Calculated properties

Formula & Symmetry & Functional & Result & experimental value \\
\hline
Sm$_2$RhZn & Fm$\bar{3}$m, #225 & GGA-PBE & volume 22.7 Å³ per atom & - \\
FePd & Cmmm, #65 & r²SCAN & magnetic moment 1.72 μB per atom & Fe0.5Pd0.5 (alloy, Fm-3m): saturation moment per atom = 1.604 μB \\